## ordered Mg0.25Zn0.75Se (I-42m, tetragonal)
HSE06 results
computed energy band gap: 2.68 eV

## Cd2GeO4 (R-3, rhombohedral)
HSE06 results
computed energy band gap: 3.08 eV
expt.: Cd2GeO4 (amorphous): optical gap = 3.4 eV

## AgCuAl2S4 (I-4, tetragonal)
HSE06 results
computed energy band gap: 3.07 eV

## SmOCl (P4/nmm)
HSE06 results
remark: 4f levels left out
computed energy band gap: 6.20 eV
expt.: optical gap = 4.74 eV (tetragonal layered, DyOCl-type, powder, diffuse reflectance spectroscopy)

## Ba3SiO5 (I4/mcm, tetragonal)
r2SCAN0 results
computed energy band gap: 6.04 eV

## KDy(CO3)2 (C2/c, monoclinic)
r2SCAN+rVV10 results
remark: 4f levels left out
computed energy band gap: 4.97 eV

## Li5AsSe4Br2 (Amm2, orthorhombic)
DD-RSH-CAM with spin-orbit coupling results
computed energy band gap: 2.94 eV

## Zn(SCN)2 (C2/m, monoclinic)
r2SCAN results
computed energy band gap: 3.78 eV

## In2AlN3 (Cmc21)
G0W0 with spin-orbit coupling results
computed energy band gap: 2.24 eV

## In2SiO5 (C2/c)
G0W0 with spin-orbit coupling results
computed energy band gap: 4.11 eV

## Cu2GaAlTe4 (I-4)
HSE06 results
computed energy band gap: 1.57 eV
expt.: Cu2GaAlTe4 (alloy, I-42d): band gap = 1.45 eV (nanostructure)

## 2H-WS2 (P6_3/mmc, hexagonal)
DD-r2SCANH with spin-orbit coupling results
computed energy band gap: 1.52 eV
expt.: band gap = 1.4 eV (layered van der Waals crystal, 300 K, ionic liquid-gated ambipolar transistor transfer curves)

## Ca2NdTaO6 (P2_1, monoclinic)
HSE06 results
remark: 4f levels left out
computed energy band gap: 6.11 eV

## Sr2Al2O5 (Ima2, orthorhombic)
HSE06 results
computed energy band gap: 4.70 eV

## Al2SnTe (I-42d, tetragonal)
HSE06 results
computed energy band gap: 1.65 eV

## Sr2Bi2O5 (P2_1/m, monoclinic)
G0W0 with spin-orbit coupling results
computed energy band gap: 3.93 eV

## CuMg2GaTe4 (I-42m, tetragonal)
HSE06 results
computed energy band gap: 1.88 eV

## Li2HgGeO4 (I-42m, tetragonal), start: r²SCAN
GW (G₀W₀@r2SCAN) results
computed energy band gap: 3.21 eV

## orthorhombic perovskite NdScO3
DD-RSH-CAM results
remark: 4f levels left out
computed energy band gap: 7.46 eV
expt.: NdScO3 (Pnma): band gap = 5.52 eV (film, ellipsometry)

## ZrNF (P2_1/c, monoclinic)
an optimally tuned hybrid with spin-orbit coupling results
computed energy band gap: 3.44 eV

## LaEuAlO4 (I4mm)
r2SCAN results
computed energy band gap: 0.12 eV

## ZrV2O6 (Cm, monoclinic)
HSEsol results
computed energy band gap: 2.23 eV

## Rb3BS3 (P2_1/c, monoclinic)
HSE06 results
computed energy band gap: 3.67 eV

## Li2GeTe3 (Cmc2_1, orthorhombic)
HSEsol results
computed energy band gap: 1.45 eV